SiGe (space group Cm) was studied in GFN1-xTB (tight binding) (remark: without LO-TO splitting), where its maximum zone-center phonon frequency (no LO-TO splitting) equals 435 cm-1. In experiments on Si0.5Ge0.5 (diamond-type random alloy, Fd-3m), the highest zone-centre phonon is 490 cm⁻¹ (film, 300 K, Raman scattering).

Within GGA-PBE, MnFePtNi (space group Pmmm) is found to have an E_form of -0.14 eV per atom.

Within GGA-PBE, tetragonal ordered In0.5Al0.5Sb (space group P-4m2, #115) (at 4 GPa) is found to have a lowest ω_opt(Γ) (< 0 if imaginary) of 49.66 cm-1.

Within RPBE, CsGaRe2O6 (space group P4/mmm) is found to have a N(E) within ~0.2 eV of EF of 0.559 states/eV per atom, a spin polarisation near the Fermi level of -20.50 % and a maximum local spin moment of 0.128 Bohr magnetons.

Within rev-vdW-DF2, tetragonal tellurium(II) bromide (space group P4_2/mnm, #136) (on the lattice of TeI2) is found to have a directionally averaged hole effective mass (harmonic mean) of 0.798 mₑ.

Within PBE+U, tetragonal Fe8O16SnZn3 (space group P-4m2, #115) is found to have a total magnetic moment per atom of 0.00 Bohr magnetons per atom.

Within r²SCAN, ZnO (space group F-43m) (+1.5% biaxial strain in the (111) plane) is found to have a me* of 0.18 mₑ. Experimentally, unstrained ZnO (P63mc) has an electron mass of 0.29 m_e (single crystal, polaron mass, nearly isotropic, cyclotron resonance).

monoclinic GeNbSi5W2 (space group Cm, #8) was studied in rev-vdW-DF2, where its volume equals 14.4 A^3/atom.

Within GGA-PBE, trigonal ReS3TeZr (space group P3m1, #156) (+2.4% biaxial strain in the (0001) plane) is found to have a calculated electronic band gap of 0.00 eV.

Within r²SCAN, B20 cobalt monogermanide (space group P2_13, #198) (at 6 GPa) (remark: without LO-TO splitting) is found to have a maximum zone-center phonon frequency (no LO-TO splitting) of 313 cm-1.

trigonal ordered WS0.75Se1.25 (space group P3m1, #156) (P3m1 order with 30% unlike pairs) was studied in PET-OMAD-S+D3(BJ) (machine-learned potential), where its volume equals 17.9 A^3/atom.

Within GGA-PBE, double perovskite barium yttrium niobate (+1.5% uniaxial strain along [111]) is found to have a lattice parameter a of 8.522 Å, a density of 5.931 g cm⁻³, an average nearest-neighbor distance of 2.231 Å, a shortest Y–neighbor distance in the first coordination shell of 2.251 Å, a longest Y bond length in the first coordination shell of 2.251 Å and an average lateral strain of -0.439 %. In the lab, unstrained Ba2YNbO6 (Fm-3m) shows a = 8.441 Å (X-ray powder diffraction). In the lab, unstrained Ba2YNbO6 (Fm-3m) shows a density of 6.11 g/cm³.

Within GGA-PBE, SrAg2 (space group Imma) (+3% biaxial strain in the (001) plane, other dimensions held) is found to have a N(E) within ~0.2 eV of EF of 0.389 states/eV per atom and a ⟨σ∥⟩ (tension positive) of 2.173 GPa.

Within GGA-PBEsol, Sr2TiRuO6 (space group P4/mmm) (at 4 GPa) is found to have a N(E) within ~0.2 eV of EF of 0.354 states/eV per atom.

CaCo2CO (space group Fmmm) (at 4 GPa) was studied in GGA-PBE, where its N(E) within ~0.2 eV of EF equals 0.487 states/eV per atom.

Within AM05, orthorhombic MoN3TiV (space group Imm2, #44) is found to have a volume of 9.3 A^3/atom.

zinc-blende ZnS (space group F-43m) (+3% biaxial strain in the (001) plane) was studied in GGA-PBE, where its volume equals 20.5 A^3/atom. When unstrained ZnS (F-43m) is measured, the volume is 20.51 Å³/atom (diffraction).

hexagonal LiPb (space group P-6m2, #187) was studied in GGA-PBEsol, where its N(E) within ~0.2 eV of EF equals 0.351 states/eV per atom.

orthorhombic ordered Zr0.25Hf0.75Si (space group Cmc2_1, #36) (Cmc21 order with 50% unlike pairs) was studied in GGA-PBEsol, where its N(E) within ~0.4 eV of EF equals 0.276 states/eV per atom and its total energy minus that of the Cmc21 configuration in which 40% of pairs are unlike equals 0.286 meV/atom.

Mg3Zn2O5 (space group R-3m) (at 4 GPa) was studied in GGA-PBE, where its ΔV/V0 equals -2.417 %.

Within rev-vdW-DF2, hexagonal GST147 (space group P-3m1, #164) (+0.5% biaxial strain in the (0001) plane) is found to have a strain energy Es of 0.340 meV/atom and a ⟨σ∥⟩ (tension positive) of 0.357 GPa.

Within GGA-PBEsol, cubic europium(II) telluride (space group Fm-3m, #225) (-1% uniaxial strain along [111]) (remark: doubtful) is found to have a N(E) within ~0.2 eV of EF of 0.732 states/eV per atom and a spin polarisation near the Fermi level of 83.22 %.

Ti2ZrMoC4 (space group C2/m) was studied in PET-OMat-S (machine-learned potential), where its lowest ω_opt(Γ) (< 0 if imaginary) equals 143.0 cm-1.

Within r²SCAN, α-H2LiN (space group I-4, #82) (-4.5% biaxial strain in the (110) plane) is found to have a strain energy Es of 6.975 meV/atom and a ⟨σ∥⟩ (tension positive) of -3.363 GPa.